Calculated properties

| Crystal | Symmetry | System | Theory | Remark | Result | measured |
|---|---|---|---|---|---|---|
| α-MoO3 | Pnma | Gd substituting for Mo, 25% Gd | HSE | - | calculated widest gap near the Fermi level 2.244 eV; calculated gap between filled and empty levels 2.244 eV; net spin moment of the cell 6 μB; largest spin moment on one atom 6.849 μB | undoped MoO3 (Pnma): optical gap 3.05 eV (direct edge, optical spectra) |
| CdSnO2 | Pmm2 | - | r²SCAN+rVV10 | - | calculated widest gap near the Fermi level 0.740 eV | - |
| BiIO4 | Pca2_1 | hydrogen-for-oxygen substitution (HO) (site 2 of 4), 1 in 16 | r²SCAN+D3(BJ) | - | calculated widest gap near the Fermi level 0.849 eV; calculated gap between filled and empty levels 0.000 eV | undoped BiIO4 (orthorhombic, Pca21): optical gap 3.13 eV (powder, 298 K, indirect, UV-vis diffuse reflectance) |
| Pb3SSeTe | P2_1/m | arsenic-for-selenium substitution (AsSe), 1 in 4 | HSE | - | calculated widest gap near the Fermi level 0.968 eV; calculated gap between filled and empty levels 0.000 eV | - |
| Y2VPO8 | I-4m2 | - | HSE | - | calculated widest gap near the Fermi level 4.799 eV; calculated gap between filled and empty levels 4.799 eV | - |
| ordered PbS0.4Te0.6 | C2/m | selenium-for-tellurium substitution (SeTe) (site 1 of 2), 1 in 9 | PBE0-1/3 | - | calculated widest gap near the Fermi level 1.909 eV; calculated gap between filled and empty levels 1.909 eV | - |
| Sc6ZnSnN8 | P-42m | - | LDA | - | calculated widest gap near the Fermi level 1.617 eV; calculated gap between filled and empty levels 1.617 eV | - |
| ordered Ge0.6Si0.4 | I-4m2 | bismuth-for-silicon substitution (BiSi) (site 1 of 2), 1 in 20 | LDA | - | calculated widest gap near the Fermi level 0.366 eV; calculated gap between filled and empty levels 0.000 eV | Ge0.6Si0.4 (alloy, amorphous): optical gap 1.41 eV (film, hydrogenated alloy) |
| antifluorite Mg2Ge | Fm-3m | - | HSE | - | calculated widest gap near the Fermi level 0.516 eV; calculated gap between filled and empty levels 0.516 eV | band gap 0.53 eV (300 K, indirect) |
| In2GaAl3P6 | P3m1 | hafnium-for-indium substitution (HfIn) (site 1 of 2), 1 in 6 | r²SCAN | doubtful | calculated widest gap near the Fermi level 1.095 eV | - |
| Ba2H3I | P-3m1 | neutral interstitial fluorine atom (F_i), 24-atom cell | HSE | doubtful | calculated widest gap near the Fermi level 1.373 eV | - |
| Pb4SSeTe2 | Pm | neutral Pb vacancy (next to 1 S), 32-atom cell | HSE | - | calculated widest gap near the Fermi level 0.524 eV | - |
| X1-Lu2SiO5 | - | germanium-for-silicon substitution (GeSi), 1 in 4 | CAM-B3LYP | - | calculated widest gap near the Fermi level 9.153 eV; calculated gap between filled and empty levels 9.153 eV | undoped Lu2SiO5 (C2/c): optical gap 6.6 eV (8 K) |
| CrPO5 | - | 2D form | mBEEF | - | calculated widest gap near the Fermi level 1.758 eV; calculated gap between filled and empty levels 1.758 eV | - |
| MgZn3W4O16 | P2 | Se substituting for O (site 8 of 8), 1 in 32 | LDA | - | calculated widest gap near the Fermi level 1.572 eV; calculated gap between filled and empty levels 1.572 eV | - |
| KVS2O8 | R-3 | neutral sulfur vacancy (Vac_S), 36-atom cell | r²SCANh | doubtful: the moment doesn't fit the electron count, so bands are partly filled on this k-mesh | calculated widest gap near the Fermi level 1.575 eV; calculated gap between filled and empty levels 0.000 eV; net spin moment of the cell 3.5 μB; largest spin moment on one atom 1.669 μB | - |
| SrV3O7 | Pmmn | iron-for-vanadium substitution (Fe_V) (10-fold site), 16.7% Fe | r²SCAN | doubtful | calculated widest gap near the Fermi level 0.208 eV | - |
| In5AlAs6 | C2 | - | HSE | - | calculated widest gap near the Fermi level 0.790 eV; calculated gap between filled and empty levels 0.790 eV | - |
| chalcopyrite MgSiAs2 | - | antimony-for-arsenic substitution (SbAs), 1 in 32 | TPSS | - | calculated widest gap near the Fermi level 1.203 eV; calculated gap between filled and empty levels 1.203 eV | undoped MgSiAs2 (I-42d): band gap 1.83 eV |
| ordered AlP0.5As0.5 | C2 | neutral phosphorus vacancy (VP) (site 1 of 3), 36-atom cell | HSE | doubtful: a hybrid seldom loses a moment, so this one has probably kept a false state from its start | calculated widest gap near the Fermi level 1.141 eV; calculated gap between filled and empty levels 0.000 eV; net spin moment of the cell 0.000 μB; largest spin moment on one atom 0.000 μB | - |
| alpha-cristobalite GeO2 | P4_12_12 | iron-for-germanium substitution (FeGe), 1 in 8 | DD-PBE0 | - | calculated widest gap near the Fermi level 4.136 eV; calculated gap between filled and empty levels 4.136 eV; net spin moment of the cell 4 μB; largest spin moment on one atom 3.385 μB | undoped GeO2 (rutile, P42/mnm): band gap 4.68 eV |
| RbCdCO3F | P-6c2 | cesium-for-rubidium substitution (CsRb), 1 in 6 | M06-SX | - | calculated widest gap near the Fermi level 5.388 eV; calculated gap between filled and empty levels 5.388 eV | undoped RbCdCO3F (P-6c2): band gap 5.05 eV (powder, 295 K, UV-vis diffuse reflectance) |
| In3Ga3P4As2 | Pmm2 | neutral indium vacancy (VIn) (next to 4 P), 24-atom cell | r²SCAN+D3(BJ) | doubtful: the moment doesn't fit the electron count, so bands are partly filled on this k-mesh | calculated widest gap near the Fermi level 0.384 eV; calculated gap between filled and empty levels 0.000 eV | - |
| InAl2PAs2 | P3m1 | neutral aluminum vacancy (VAl) (site 3 of 4), 48-atom cell | HSE | doubtful: the moment doesn't fit the electron count, so bands are partly filled on this k-mesh | calculated widest gap near the Fermi level 1.034 eV; calculated gap between filled and empty levels 0.000 eV; net spin moment of the cell 2 μB; largest spin moment on one atom 0.287 μB | - |
| inverse spinel Mg2TiO4 | Imma | phosphorus-for-oxygen substitution (PO) (next to 3 Mg and 1 Ti), 1 in 16 | B3LYP | - | calculated widest gap near the Fermi level 1.125 eV; net spin moment of the cell 1 μB; largest spin moment on one atom 0.352 μB | - |
| Rb4Au2O | C2/m | - | MS-PBEl | - | calculated widest gap near the Fermi level 0.774 eV; calculated gap between filled and empty levels 0.774 eV | - |
| ordered In0.25Al0.75N | Amm2 | - | HSE | - | calculated widest gap near the Fermi level 3.172 eV; calculated gap between filled and empty levels 3.172 eV | - |
| Na4HF3 | Pm-3m | Li substituting for Na (next to 4 F and 2 H), 1 in 16 | r²SCAN+D3(BJ)-ATM | - | calculated widest gap near the Fermi level 6.063 eV; calculated gap between filled and empty levels 6.063 eV | - |
| SrAl2As2 | R-3m | neutral interstitial aluminum (Al_i), 35-atom cell | r²SCAN | - | calculated widest gap near the Fermi level 0.362 eV; calculated gap between filled and empty levels 0.000 eV | - |
| CdHgZn5Te7 | R3m | neutral tellurium vacancy (VTe) (site 7 of 7), 42-atom cell | r²SCAN+D3(BJ) | - | calculated widest gap near the Fermi level 0.977 eV; calculated gap between filled and empty levels 0.977 eV | - |
| Cd4SSeTe2 | P-4m2 | neutral interstitial hydrogen atom (H_i), 32-atom cell | GGA-PBEsol | - | calculated widest gap near the Fermi level 0.474 eV; calculated gap between filled and empty levels 0.000 eV | - |
| CaSb2F12 | - | neutral fluorine vacancy (VF) (site 5 of 6) in a sheet, 30-atom cell | GGA-PBEsol | - | calculated widest gap near the Fermi level 2.199 eV; calculated gap between filled and empty levels 0.736 eV | - |